First-principles data

Q: What does r²SCAN give for Mg_{Ag} in Ag2MnF5 (C2/c, #15) (1/8 substitution)?
A: The computed gap between filled and empty levels is 0.480 eV.

Q: What does optB88-vdW give for neutral V_{Nb} in NbFe2 (Fd-3m, #227) (supercell of 24 atoms)?
A: The density of states within about 0.4 eV of the Fermi level is 1.233 states/eV per atom, the spin polarisation near the Fermi level is -1.81 %, the net spin moment of the cell is 22.67 μB and the largest spin moment on one atom is 1.712 μB.

Task: estimate the PBEsol result for neutral V_{Ti} (site 3 of 4) in Ti6RuCu5 (Cm, #8) (supercell of 36 atoms).
Answer: density of states within about 0.4 eV of the Fermi level 0.872 states/eV per atom

Q: What does vdW-DF-cx give for the (110) surface of CaPdBi (F-43m) (11.8 Å film) (remark: doubtful: it includes the strain energy of another functional's geometry)?
A: The surface energy is 0.87 J/m2.

Q: What does TASK give for Zn2TiO4 (Imma, #74)?
A: The computed widest gap near the Fermi level is 2.224 eV and the computed gap between filled and empty levels is 2.224 eV.
In the lab, Zn2TiO4 (cubic inverse spinel, Fd-3m) shows an optical gap of 3.44 eV (direct Tauc plot, phase assigned within multiphase powder, diffuse reflectance Tauc plot).

Q: What does rVV10 give for a vanadium dopant on a Hf site (10-fold site) in Hf3Te2 (I4/mmm, #139) (1/15 substitution)?
A: The density of states within about 0.4 eV of the Fermi level is 0.629 states/eV per atom.

Task: estimate the PBEsol+DMFT result for Ni3In (Pm-3m).
Answer: largest lasting moment of a d shell in the paramagnet 0.196 μB and largest instantaneous moment of a d shell 0.998 μB

Q: What does PBEsol give for neutral V_{Rh} (site 2 of 4) in kingstonite (Rh3S4) (42-atom supercell, S-rich conditions)?
A: The formation energy is 1.71 eV.

Task: estimate the r2SCAN+SOC result for the MgPdAuZn(1 1 0) surface (F-43m, #216) (13.3 Å thick film).
Answer: work function 4.37 eV

Task: estimate the PBEsol result for Ni_{Cu} in La4CuZn (P4/mmm, #123) (1/4 substitution).
Answer: substitution energy -0.10 eV

Q: What does SCAN+rVV10 give for a neutral N vacancy in Zr2N2Te (P-3m1) (30-atom cell)?
A: The density of states within about 0.4 eV of the Fermi level is 0.191 states/eV per atom.

Q: What does r2SCAN+SOC give for Cd substituting for Mg (next to 7 Ag, 4 Mg and 3 Pd) in Mg4Pd2Ag3 (P-3m1) (1 in 16) (remark: doubtful: it includes the strain energy of another functional's geometry)?
A: The substitution energy is 0.29 eV.

Task: estimate the r²SCAN result for Si_{Al} in LaAg3Al2 (P6/mmm, #191) (1/12 substitution).
Answer: lattice constant a 5.747 Å, lattice constant c 4.236 Å, mean distance from the doped site to its 6 nearest neighbours 2.670 Å and change in volume per atom -0.200 %

Q: What does MVS give for neutral W_{i} in SrW4O12 (Im-3m, #229) (supercell of 34 atoms) (remark: doubtful: the cell's symmetry or starting geometry may have kept it from a lower structure)?
A: The density of states within about 0.4 eV of the Fermi level is 0.319 states/eV per atom.

Task: estimate the HSE06 result for Ti12NiAl3 (P4/mmm, #123).
Answer: density of states within about 0.4 eV of the Fermi level 0.839 states/eV per atom

Task: estimate the r2SCAN+rVV10 result for ZrMo4 (I4/m, #87).
Answer: volume 16.5 Å³/atom

Q: What does MACE-MPA-0 (machine-learned potential) give for Ir substituting for Rh in MnRhSi (Pnma) (1 in 8)?
A: The substitution energy is 0.13 eV.

Task: estimate the HSE06 result for AuInBi (P63mc, #186).
Answer: density of states within about 0.2 eV of the Fermi level 0.397 states/eV per atom

Q: What does optB88-vdW give for Au substituting for Pt (site 1 of 4) in CoPt4Ni3Si8 (Pm) (1 in 8)?
A: The density of states within about 0.4 eV of the Fermi level is 0.273 states/eV per atom.

Task: estimate the r²SCAN result for Cd_{Ag} in ScPt2Ag (I4/mmm, #139) (1/8 substitution).
Answer: lattice constant a 4.134 Å, lattice constant c 7.744 Å, mean distance from the doped site to its 12 nearest neighbours 2.875 Å and change in volume per atom 0.405 %

Q: What does MEAM (force field) give for Mn2Fe2Co (Fmmm, #69)?
A: The volume is 11.7 Å³/atom.

Q: What does HSE03 give for N_{O} (next to 2 W) in IrWO5 (Amm2, #38) (10% N substitution)?
A: The density of states within about 0.4 eV of the Fermi level is 0.160 states/eV per atom.

Task: estimate the LDA result for a sheet of 12H-CdI2 (P-3m1) (3 layers).
Answer: cleavage energy 0.20 J/m2

Task: estimate the PBEsol result for Rh_{Sn} in alpha-SnS (1/16 substitution).
Answer: substitution energy 1.45 eV

Task: estimate the HSE06 result for the CaMnOS(1 0 0) surface (Cmc21, #36) (9.4 Å thick film) (remark: not the ground state).
Answer: mean distance to the nearest neighbour 2.133 Å, distance between the film's outermost nuclei 7.795 Å and shortest distance between two atoms 1.887 Å

Task: estimate the r2SCAN+rVV10+SOC result for a two-dimensional structure of FeWO4Cl (P4/nmm, #129) (1-layer) (remark: not the ground state).
Answer: ionization energy 8.40 eV

Q: What does r²SCAN give for the (001) surface of Ag4Al7 (C2/m) (6.6 Å film)?
A: The mean distance to the nearest neighbour is 2.747 Å, the distance between the film's outermost nuclei is 5.696 Å and the shortest distance between two atoms is 2.703 Å.

Q: What does HSE06 give for Ta_{Zr} (next to 3 C) in Zr3AlCN (P-3m1, #164) (1/18 substitution)?
A: The density of states within about 0.4 eV of the Fermi level is 0.301 states/eV per atom.

Q: What does HSEsol give for monoclinic DyNbO4?
A: The computed band gap is 4.88 eV.
As measured, it has an optical gap of 4.93 eV (from a fit with excitons, not a Tauc plot, at room temperature, by diffuse reflectance, on a powder).

Q: What does PET-OMat-S (machine-learned potential) give for CoNi2Sn4 (R-3m, #166)?
A: The formation energy is -0.13 eV/atom.

Q: What does r2SCAN+SOC give for Ir_{Ti} in AlB2-type TiB2 (P6/mmm, #191) (1/8 substitution)?
A: The density of states within about 0.4 eV of the Fermi level is 0.223 states/eV per atom.

Task: estimate the r2SCAN+rVV10 result for the (11-20) surface of ZrMo2SiC4 (P3m1) (8.5 Å film).
Answer: density of states within about 0.2 eV of the Fermi level 0.420 states/eV per atom